tetragonal PtAuAgIn (P4_2/mmc) by SevenNet-0 (machine-learned potential) → volume 17.9 Å^3/atom
KAuSe2 (P4/mbm), -2% biaxial strain in the (100) plane by BEEF-vdW → volume 29.0 Å^3/atom [measured: unstrained KAuSe2 (P4/mbm): volume = 27.16 Å³/atom (diffraction)]
cubic HfRuTe (F-43m) by PET-MAD-S 1.6 (machine-learned potential) → volume 20.5 Å^3/atom
LiSb3O4Cl2 (Amm2), +1% biaxial strain in the (100) plane by MACE-MPA-0 (machine-learned potential) → volume 17.5 Å^3/atom
trigonal Cs2LiRhCl6 (P-3m1) by r2SCAN → volume 27.3 Å^3/atom
tetragonal NaAlTe2 (I4/mcm) by PBEsol → volume 28.0 Å^3/atom
tetragonal ScPd5Si (P4/mmm) by MS-PBEl → volume 15.4 Å^3/atom
triclinic bismuth niobate (P-1) by SevenNet-l3i5+D3(BJ) (machine-learned potential) → volume 13.8 Å^3/atom [measured: volume = 13.55 Å³/atom (diffraction)]
monoclinic Hf2ZrSe5Te (Cm) by rVV10 → volume 27.0 Å^3/atom
tetragonal TlAlPAs (P-4m2) by PET-OMAD-S (machine-learned potential) → volume 24.8 Å^3/atom
Ruddlesden-Popper barium orthostannate (I4/mmm) by MACE-MPA-0 (machine-learned potential) → volume 17.0 Å^3/atom [measured: volume = 16.17 Å³/atom (diffraction)]
LaPdGe2Si (I4mm), -1% biaxial strain in the (100) plane by HSE06 → volume 19.2 Å^3/atom
tetragonal Al5P2AsN2 (I-4m2), at a pressure of 1.5 GPa by LDA → volume 15.5 Å^3/atom
rhombohedral Cd2Hg3S5 (R3m) by PET-MAD-S 1.6+D3(BJ) (machine-learned potential) → volume 25.4 Å^3/atom
rhombohedral Pb2CdSnSe4 (R3m), uniaxial [0001] strain of -1.6% by r2SCAN → volume 27.1 Å^3/atom
orthorhombic PdNi2AgSn2 (Cmmm) by MACE-MPA-0 (machine-learned potential) → volume 18.4 Å^3/atom
monoclinic Cu2PbO2 (C2/c) by PBEsol → volume 14.6 Å^3/atom [measured: volume = 15.08 Å³/atom (diffraction)]
Tl3NbSe4 (I-43m) by LDA → volume 28.3 Å^3/atom
MoGeO2 (C2/m) by r2SCAN → volume 11.8 Å^3/atom
trigonal Li2SnN2 (P-3m1) by PBEsol → volume 10.0 Å^3/atom
tetragonal SrCuPtSn2 (I-4m2) by r2SCAN → volume 23.3 Å^3/atom
Ba2PtCu (Amm2) by AM05 → volume 29.5 Å^3/atom
W2GeSi (Fm-3m) by LDA → volume 14.2 Å^3/atom
rhombohedral Mg2Hg2Zn3Te7 (R3m) by r2SCAN+rVV10 → volume 31.5 Å^3/atom
orthorhombic MgLa2 (Cmcm), -1% (001) biaxial strain by HSE06 → volume 33.9 Å^3/atom
tetragonal silver(II) sulfate (I-4) by MACE-MPA-0 (machine-learned potential) (remark: doubtful: it relaxed to a cell whose proportions differ from the given one's by over 8%) → volume 15.8 Å^3/atom
triclinic zinc metatitanate (P-1) by PBEsol → volume 14.1 Å^3/atom
orthorhombic FrLiHgTeSe (C222_1) by PBEsol → volume 30.9 Å^3/atom
Sc2InAlN4 (Pm) by r2SCAN → volume 13.5 Å^3/atom
Cd3BiI3 (Pm) by r2SCAN → volume 43.2 Å^3/atom
Ba2HfS2Te2 (I4/mmm) by r2SCAN → volume 31.4 Å^3/atom
WN2 (P-6m2) by r2SCAN → volume 9.5 Å^3/atom [measured: WN2 (R-3m): volume = 13.18 Å³/atom (diffraction)]